{"formula": "monoclinic ordered Cu3VS2Te0.5Se1.5", "sg": "Cm", "case": "under biaxial strain of -0.5% in the (001) plane", "xc": "r2SCAN meta-GGA", "remark": "doubtful", "mean electron mass [electron masses]": 1.61}
{"formula": "trigonal Zr2CuAsP", "sg": "P3m1", "case": "at 7.5 GPa", "xc": "r2SCAN meta-GGA", "remark": "doubtful: the cell may not be fully relaxed", "lattice constant a [Å]": 3.818, "lattice constant c [Å]": 13.01, "density [g/cm³]": 7.116, "mean distance to the nearest neighbour [Å]": 2.455, "shortest distance from Cu to its first shell of neighbours [Å]": 2.205, "longest distance from Cu to its first shell of neighbours [Å]": 2.207}
{"formula": "PbSrPBr", "sg": "R3m", "xc": "SCAN", "remark": "doubtful: it includes the strain energy of another functional's geometry", "energy of formation [eV per atom]": -1.30}
{"formula": "trigonal TiAgAl3", "sg": "P3m1", "xc": "PET-MAD-S 1.6 (machine-learned potential)", "lowest optical phonon at the zone centre (negative if imaginary) [cm⁻¹]": 136.6}
{"formula": "tetragonal FePtPdCu", "sg": "I-4m2", "xc": "MS2", "theoretical band gap [eV]": 0.00}
{"formula": "delta-niobium nitride", "case": "at 1.5 GPa", "experimental value": "NbN (Fm-3m) at ambient pressure: volume = 10.52 Å³/atom (diffraction)", "xc": "DFT (PBEsol)", "volume [Å³ per atom]": 10.4}
{"formula": "MnB2", "sg": "P6/mmm", "experimental value": "volume = 7.93 Å³/atom (diffraction)", "xc": "r2SCAN meta-GGA", "remark": "not the ground state; doubtful", "volume [Å³ per atom]": 8.0}
{"formula": "wurtzite zinc telluride", "experimental value": "ZnTe (zincblende, F-43m): hole mass = 0.65 m_e (300 K)", "xc": "DFT (PBEsol)", "hole mass (harmonic mean over directions) [m_e]": 0.225}
{"formula": "monoclinic WCo4Rh4", "sg": "Cm", "xc": "DFT (PBEsol)", "lattice constant a [Å]": 11.07, "lattice constant b [Å]": 3.632, "lattice constant c [Å]": 7.806, "density [g/cm³]": 12.39, "mean distance to the nearest neighbour [Å]": 2.550, "β of the conventional cell [°]": 134.8}
{"formula": "hexagonal Ir2PbGa2", "sg": "P63/mmc", "xc": "vdW-DF3-opt1", "density of states within about 0.2 eV of the Fermi level [states/eV per atom]": 0.395}
{"formula": "orthorhombic Hf6MoCu", "sg": "Pmmm", "xc": "r2SCAN+SOC", "density of states within about 0.2 eV of the Fermi level [states/eV per atom]": 1.024}
{"formula": "rhombohedral La4Ti3O12", "sg": "R-3", "case": "under biaxial strain of -3% in the (11-20) plane", "experimental value": "unstrained La4Ti3O12 (R-3): band gap = 3.95 eV (powder, diffuse reflectance onset)", "xc": "DFT (PBEsol)", "theoretical band gap [eV]": 2.68}
{"formula": "orthorhombic Sc2MnNi3", "sg": "Cmmm", "case": "uniaxial [001] strain of +1.6%", "xc": "DFT (PBEsol)", "volume [Å³ per atom]": 14.0}
{"formula": "ZnCd2HgS4", "sg": "I-42m", "xc": "PET-OMat-S (machine-learned potential)", "elastic constant C44 [GPa]": 29.43, "Poisson's ratio (Hill average)": 0.334, "longitudinal speed of sound in a polycrystal [km/s]": 4.013, "transverse speed of sound in a polycrystal [km/s]": 2.003, "elastic Debye temperature [K]": 229.8}
{"formula": "trigonal CsRbMgCrH6", "sg": "P3m1", "case": "magnetic moments reversed on every other (0001) plane", "xc": "r2SCAN+rVV10", "largest spin moment on one atom [μB]": 1.592, "energy relative to the ferromagnetic start [meV per Cr atom]": -2.74}
{"formula": "Co", "sg": "Fm-3m", "experimental value": "Co (cubic close-packed (fcc), nanocrystalline, Fm-3m): ordered moment = 1.8 μB (film, 21.6 nm, for Co, 300 K, SQUID magnetometry)", "xc": "DFT-LDA", "density of states within about 0.2 eV of the Fermi level [states/eV per atom]": 1.183, "mean Fermi velocity [10⁵ m/s]": 3.635, "spin polarisation near the Fermi level [%]": -63.78, "largest spin moment on one atom [μB]": 1.578, "energy relative to the Pm-3n structure [meV/atom]": -103.5}